{"formula": "cubic lanthanum aluminium oxide", "sg": "Pm-3m", "experiment": "LaAlO3 (amorphous): band gap 5.6 eV", "xc": "DFT-HSE06", "calculated band gap [eV]": 4.89}
{"formula": "LaYPt₄Pb₄", "sg": "P4mm", "xc": "DFT-PBEsol", "density [g/cm³]": 12.81, "mean distance to the nearest neighbour [Å]": 2.796, "lattice constant a [Å]": 4.659, "lattice constant c [Å]": 10.97, "mean distance from the Pb site to its first shell of neighbours [Å]": 2.724}
{"formula": "beta-manganese(II) pyrovanadate", "case": "-1.2% [010] uniaxial strain", "experiment": "unstrained Mn2V2O7 (C2/m): volume 12.85 Å³/atom (diffraction)", "xc": "MACE-MPA-0 (machine-learned potential)", "volume [Å³ per atom]": 13.5}
{"formula": "KNaMgF₄", "sg": "I4mm", "case": "(001) in-plane biaxial strain of -3.6%", "xc": "HSE06@PBE", "calculated smallest direct gap [eV]": 8.763}
{"formula": "B₂NSb", "sg": "P-4m2", "xc": "PW91", "volume [Å³ per atom]": 12.3}
{"formula": "Li₁₃Sn₅", "sg": "P-3m1", "case": "9 GPa", "experiment": "Li13Sn5 (P-3m1) at ambient pressure: volume 18.20 Å³/atom (diffraction)", "xc": "DFT-r2SCAN", "volume [Å³ per atom]": 14.8}
{"formula": "Na₂YTe₂F", "sg": "Cmmm", "xc": "MS2", "calculated smallest direct gap [eV]": 1.608}
{"formula": "ZnIn₂", "sg": "I4/mcm", "case": "+2.4% [001] uniaxial strain", "xc": "PET-MAD-S 1.6 (machine-learned potential)", "energy relative to the unstrained cell [meV/atom]": 0.795, "uniaxial stress, positive in tension [GPa]": 0.462}
{"formula": "Li₄OI₂", "sg": "I4/mmm", "xc": "HSE06@PBE", "calculated smallest direct gap [eV]": 5.744}
{"formula": "Mn6IrPt", "sg": "P-6m2", "xc": "DFT-PBEsol", "density of states at the Fermi level [states/eV per atom]": 0.777}
{"formula": "D022 niobium trialuminide", "case": "(001) in-plane biaxial strain of +0.75%", "xc": "DFT-PBE", "density of states within about 0.2 eV of the Fermi level [states/eV per atom]": 0.134}
{"formula": "Hf3Ni2Si3", "sg": "Cmcm", "xc": "DFT-PBE", "energy of formation [eV per atom]": -0.88}